At the SG4 level, Hg2Zn3CdS2Se4 (space group P1) shows a volume of 24.2 Å³/atom.
According to DFT-HSE06, Cs2SnHg2Te4 (space group C2/m) has a volume of 38.9 Å³/atom.
At the Stillinger-Weber (force field) level, CdS (space group Cm) shows a volume of 24.8 Å³/atom. In experiments on CdS (F-43m), the volume is 24.81 Å³/atom (diffraction).
According to DFT-r2SCAN, BaSbAs (space group P3m1) has a volume of 32.8 Å³/atom.
According to MACE-MPA-0 (machine-learned potential), Ta3W2Mo (space group P2/m) has a volume of 17.1 Å³/atom.
According to PET-MAD-S 1.6 (machine-learned potential), V2Rh2In (space group I4/mmm) has a volume of 14.7 Å³/atom.
According to MACE-MPA-0 (machine-learned potential), Au5Sn (space group R32) has a volume of 19.0 Å³/atom. Measurements on it find a volume of 17.88 Å³/atom (diffraction).
According to DFT-r2SCAN, Ag3ZnIn8 (space group Pm-3m) has a volume of 23.7 Å³/atom.
According to PET-OMat-S (machine-learned potential), Ba2Ge6Te7Se (space group Cm) has a volume of 32.6 Å³/atom.
At the r²SCAN+D3(BJ) level, NbVSe4 (space group C2/m) shows a volume of 21.6 Å³/atom.
According to DFT-r2SCAN, Ca4PdPt3In2 (space group P1) has a volume of 22.7 Å³/atom.
According to DFT-PBEsol, NiCu2 (space group P-3m1) has a volume of 10.9 Å³/atom.
At the MACE-MPA-0 (machine-learned potential) level, Ba4Y4SbAs3 (space group Amm2) shows a volume of 33.2 Å³/atom.
According to r²SCAN+D3(BJ), HfTaNb2S8 (space group C2/m) has a volume of 20.0 Å³/atom.
At the DFT-HSE06 level, CdZn3S2Se2 (space group Cm) shows a volume of 22.9 Å³/atom.
According to r²SCAN+SOC, BaSrRh6Zn4 (space group P6/mmm) has a volume of 17.8 Å³/atom.
According to DFT-r2SCAN, Zr4ZnInC2 (space group Amm2) has a volume of 17.8 Å³/atom.
According to GAM, In3GaAsPSb2 (space group Amm2) has a volume of 31.8 Å³/atom.
At the PET-OMat-S (machine-learned potential) level, Hf2VSi2Ge (space group Cmmm) shows a volume of 16.6 Å³/atom.
At the DFT-r2SCAN level, RuCo4Ni3 (space group Pmm2) (remark: doubtful) shows a volume of 11.1 Å³/atom.
At the DFT-PBEsol level, Hf2IrSi2 (space group P4/mbm) shows a volume of 15.9 Å³/atom.
According to DFT-r2SCAN, CdZnS2 (space group Pmc2_1) has a volume of 22.3 Å³/atom.
At the PET-OMat-S+D3(BJ) (machine-learned potential) level, Cs2HfBr2Cl3I (space group Fmm2) shows a volume of 35.6 Å³/atom.
At the SevenNet-0 (machine-learned potential) level, Ir5RhSn8 (space group P1) shows a volume of 20.5 Å³/atom.
At the DFT-r2SCAN level, Sc4FeBi (space group C2/c) shows a volume of 22.9 Å³/atom.
According to HSE03, Ti4RhAl3 (space group P1) has a volume of 15.8 Å³/atom.
At the DFT-r2SCAN level, AlBSb2 (space group I-42d) shows a volume of 25.0 Å³/atom.
According to DFT-r2SCAN, CaCu4P2 (space group P2/m) has a volume of 14.3 Å³/atom.
According to DFT-r2SCAN, TiCoPtGa (space group I-4m2) has a volume of 13.5 Å³/atom.
According to EAM (force field), FeCoPd2 (space group I4/mmm) has a volume of 13.3 Å³/atom.
According to DFT-PBEsol, Pd3Ni3AgAu2In6 (space group R3) has a volume of 17.7 Å³/atom.
At the DFT-PBEsol level, Ag4In2SbAsSe8 (space group Cm) shows a volume of 27.0 Å³/atom.